When TiSc₃Mg₂S₈ (#166) is calculated with r2SCAN meta-GGA (remark: with most of the surface rearranged), the elongation of the equilibrium morphology is 1.02, the equilibrium morphology flatness is 1, the weighted surface energy γ̄ (Wulff shape) is 0.73 J/m^2 and the 5 nm particle formation energy is -1.808 eV atom⁻¹.
We ran GW (G0W0@HSE06) on BiGa₂P (#122) (start: HSE06) and found that its computed bandgap energy is 0.7 eV.
When the (211) surface of W3Cr5 (Amm2) is calculated with r2SCAN meta-GGA, the surface energy per unit area is 3.2 J/m^2.
When ScBiS₃ (#161) is calculated with r2SCAN+rVV10, without spin-orbit coupling, averaged at 300 K, over all directions, the avg. m_h* is 1.01 m_e.
When the (111) face of A15 V₃As is calculated with DFT (PBEsol), the surface energy per unit area is 2.6 J/m^2.
We ran r2SCAN meta-GGA on the (112) surface of SmZrPt6 (P4/mmm) and found that its vacuum work function is 4.7 eV.
We ran r2SCAN meta-GGA on Al₇Ca₂ (#166) and found that its density ρ is 2.46 g/cm^3, its formation energy with respect to competing phases is 23 meV per atom, its cohesive energy is 3.48 eV atom⁻¹ and its D(E_F) is 0.40 per eV per atom.
When the (104) face of AlCo₄Mn₃ (#139) is calculated with r2SCAN meta-GGA, the surface energy per unit area is 2.6 J/m^2.
When B_S in KSO₂Br (#59) is calculated with the study of a defect (r2SCAN+rVV10, along one configuration coordinate), the defect emission linewidth (FWHM) at room temperature is 0.66 eV and the Huang-Rhys factor of the defect is 36.6.
When RhAs₂ (rhodium diarsenide) (#14) is calculated with the study of doping limits (r2SCAN, against HSE06's band edges), the n-type Fermi-level pinning position below the conduction band edge is -0.89 eV, the p-type doping limit above the VBM is -0.95 eV and the min(n-type doping limit below CBM, p-type doping limit above VBM) is -0.95 eV.
When rock-salt LiCl (Fm-3m) is calculated with r2SCAN meta-GGA, the heat of formation is -2.1 eV atom⁻¹. As measured, it has a formation enthalpy of -408.7 kJ/mol (298.15 K).
When Ir₂Ba₃O₉ (#166) is calculated with r2SCAN meta-GGA, the elastic shear modulus is 55 GPa and the tensile modulus is 140 GPa.
When In_Ge in Ge₃N₄ (germanium nitride) (#159) is calculated with the study of a defect (r2SCAN, against HSE06's band edges, with one trapped carrier's self-interaction removed), the ΔE_f of the defect at midgap under optimal growth conditions for its formation is 2.05 eV.
When B20 CoSi (P213) is calculated with r2SCAN+rVV10, the incompressibility is 251 GPa. In the lab, it shows a bulk modulus of 207 GPa.
When Ga₂Mg₆Ca (#123) is calculated with r2SCAN meta-GGA, the incompressibility is 43 GPa.
We ran r2SCAN meta-GGA on VAs (vanadium arsenide) (#63) and found that its largest atomic magnetic moment is 1.56 Bohr magnetons, its magnetic polarization J is 0.00 T, its magnitude of the spin polarization at the Fermi level is 0.00 % and its energy change from FM to the most stable non-FM ordering is -92 meV per magnetic atom.